Calculated properties

Compound & Symmetry & System & experimental value & Method & Atomic volume [A^3/atom] \\
\hline
Ti2C & #164 & - & - & OFR2 & 13.1 \\
Cd3Hg2SSe4 & #160 & uniaxial [0001] strain of +2% & - & Stillinger-Weber (force field) & 27.5 \\
PbZn5Se2Te4 & #156 & - & - & r2SCAN & 28.9 \\
Mg2SnHg2S5 & #160 & external pressure of 4 GPa & - & PET-OMAD-S (machine-learned potential) & 18.8 \\
HCl & #62 & external pressure of 6 GPa & HCl (Cmc21) at ambient pressure: volume 19.77 Å³/atom (diffraction) & LDA & 12.1 \\
Hf7Co6 & #166 & - & - & r2SCAN+rVV10 & 15.5 \\
NbSn4S8Se2 & #12 & - & - & rev-vdW-DF2 & 23.1 \\
Ag7Si2 & #164 & - & - & PET-OMat-S (machine-learned potential) & 17.3 \\